Computed values

DFT (LDA) run on CuGaSi [P4/nmm, no. 129] finished: mean density of states in a window of roughly ±0.2 eV centred on EF = 0.277 states/eV per atom
PET-MAD-S 1.6 (machine-learned potential) run on MnP-type nickel monogermanide, -1.5% uniaxial strain along [001] finished: V/N = 13.2 Å^3/atom [observed: unstrained NiGe (Pnma): volume = 13.40 Å³/atom (diffraction)]
DFT-PBEsol run on calcium titanium trioxide (CaTiO₃) [P4mm, no. 99] (remark: without LO-TO splitting) finished: maximum zone-center phonon frequency (no LO-TO splitting) = 652 cm⁻¹
DFT (LDA) run on AlP3N4 [Imm2] finished: mean density of states in a window of roughly ±0.2 eV centred on EF = 0.233 states/eV per atom
DFT-PBE run on AlAu₂CrV₈ [Pmmm, no. 47] finished: max. atomic spin moment ms = 1.000 μB
PET-MAD-S 1.6 (machine-learned potential) run on ordered Zr₀.₂₅Ti₀.₇₅Si [Pm, no. 6], +0.5% biaxial strain in the (001) plane finished: V/N = 15.7 Å^3/atom
PET-OMat-S (machine-learned potential) run on CoNi₃Si₂ [P2₁/m, no. 11], +2.4% biaxial strain in the (001) plane finished: V/N = 11.2 Å^3/atom
DFT-PBEsol run on GeN₈Si₂Sn₃ [Pm, no. 6], +1% biaxial strain in the (001) plane finished: a-axis lattice constant = 8.212 Å, lattice constant b = 3.203 Å, unit-cell parameter c = 8.230 Å, density ρ = 5.206 g cm⁻³, average nearest-neighbor distance = 1.846 Å, shortest Sn–neighbor distance in the first coordination shell = 1.980 Å